DFT results

r²SCAN run on Bi₁₅V₁₆SbO₆₄ [#119] finished: mean atomic volume = 14 Å3/atom
r2SCAN+rVV10 run on Zr₃CTe [#63] finished: mean atomic volume = 19 Å3/atom
r2SCAN+rVV10 run on Ga₄Sb₃As [#215] finished: mean atomic volume = 27 Å3/atom
HSE06+D3 run on As₂Se₃ [#14] finished: mean atomic volume = 24 Å3/atom; vs experiment: volume = 25.93 Å³/atom (diffraction)
r²SCAN run on Nb₇VSi₈O₃₂ [#8] finished: mean atomic volume = 11 Å3/atom
r2SCAN+U run on Na₂NiSnO₄ [#10] finished: mean atomic volume = 11 Å3/atom
r²SCAN run on Hf5ZrN5 [C2/m] finished: mean atomic volume = 13 Å3/atom
r²SCAN run on Ca₂Pd₅P₂ [#123] finished: mean atomic volume = 17 Å3/atom
r²SCAN run on Pu₂Hg₃Bi₃ [#115] finished: mean atomic volume = 27 Å3/atom
HSEsol run on Cs₈Sm₇YGe₈Se₃₂ [#1] finished: mean atomic volume = 31 Å3/atom
r2SCAN+U run on Ca₃CuFe₁₂Ti₁₆O₄₈ [#1] finished: mean atomic volume = 10 Å3/atom
HSE06 run on AgMg₂GaS₄ [#121] finished: mean atomic volume = 22 Å3/atom
r2SCAN+rVV10 run on Ag₈Hg₃Sn₄ReSe₁₆ [#1] finished: mean atomic volume = 27 Å3/atom
r2SCAN+rVV10 run on La₅TcSn₂ [#62] finished: mean atomic volume = 31 Å3/atom
r2SCAN+rVV10 run on ScTi₂Co₃ [#123] finished: mean atomic volume = 14 Å3/atom
r2SCAN+rVV10 run on olivine-type Ca₂SiS₄ finished: mean atomic volume = 24 Å3/atom
r2SCAN+rVV10 run on Sc₆Se₂S [#14] finished: mean atomic volume = 21 Å3/atom
r2SCAN+rVV10 run on K4HfS4 [P42/nmc] finished: mean atomic volume = 31 Å3/atom
r2SCAN+rVV10 run on GeTe₂ [#122] finished: mean atomic volume = 34 Å3/atom
r2SCAN+rVV10 run on Sc₂O [#166] finished: mean atomic volume = 15 Å3/atom
r²SCAN run on AlTi₃N₄ [#221] finished: mean atomic volume = 9 Å3/atom
r2SCAN+rVV10 run on Sc7Ge2Te2 [Imm2] finished: mean atomic volume = 22 Å3/atom
r2SCAN+rVV10 run on KCuHfTe₃ [#11] finished: mean atomic volume = 29 Å3/atom
r2SCAN+rVV10 run on Sr2OF2 [P42/mcm] finished: mean atomic volume = 21 Å3/atom